CrTiSbO6 in P-421m was studied in r2SCAN+U, where its largest site-resolved magnetic moment equals 2.41 Bohr magnetons, its saturation magnetisation μ_0M_s equals 0.00 T and its E(lowest non-FM order) − E(FM) equals -12 meV per magnetic atom. Sn₂MoO₆ in P2₁/c was studied in HSE, where its largest site-resolved magnetic moment equals 1.09 Bohr magnetons, its saturation magnetisation μ_0M_s equals 0.00 T and its E(lowest non-FM order) − E(FM) equals -11 meV per magnetic atom. Within r²SCAN, K₂Mn₃S₄ in P2/c is found to have a largest site-resolved magnetic moment of 4.08 Bohr magnetons, a saturation magnetisation μ_0M_s of 0.00 T and an E(lowest non-FM order) − E(FM) of -310 meV per magnetic atom. As measured, Sr3Fe2O5 (Immm) has an ordered moment of 2.76 μB (for Fe, 1.4 K, neutron powder diffraction). Within r²SCAN, Sr₃Fe₂O₅ in Immm is found to have a largest site-resolved magnetic moment of 3.30 Bohr magnetons, a saturation magnetisation μ_0M_s of 0.00 T and an E(lowest non-FM order) − E(FM) of -121 meV per magnetic atom. Within r2SCAN+rVV10, V(PO₄)F in C2/c (remark: the magnetic order is undecided) is found to have a largest site-resolved magnetic moment of 0.81 Bohr magnetons, a saturation magnetisation μ_0M_s of 0.15 T and an E(lowest non-FM order) − E(FM) of 2 meV per magnetic atom. Within r²SCAN, RuZn₃ in I4/mmm is found to have a largest site-resolved magnetic moment of 0.77 Bohr magnetons, a saturation magnetisation μ_0M_s of 0.00 T, a magnitude of the spin polarisation P at the Fermi energy of 0.00 % and an E(lowest non-FM order) − E(FM) of -12 meV per magnetic atom. Within r²SCAN, ZrTi2Bi in Cmcm is found to have a largest site-resolved magnetic moment of 0.70 Bohr magnetons, a saturation magnetisation μ_0M_s of 0.00 T, a magnitude of the spin polarisation P at the Fermi energy of 0.00 % and an E(lowest non-FM order) − E(FM) of -25 meV per magnetic atom. Ti₂AgC in P6₃/mmc was studied in r²SCAN (remark: the magnetic order is undecided), where its largest site-resolved magnetic moment equals 0.11 Bohr magnetons, its saturation magnetisation μ_0M_s equals 0.11 T and its magnitude of the spin polarisation P at the Fermi energy equals 32 %.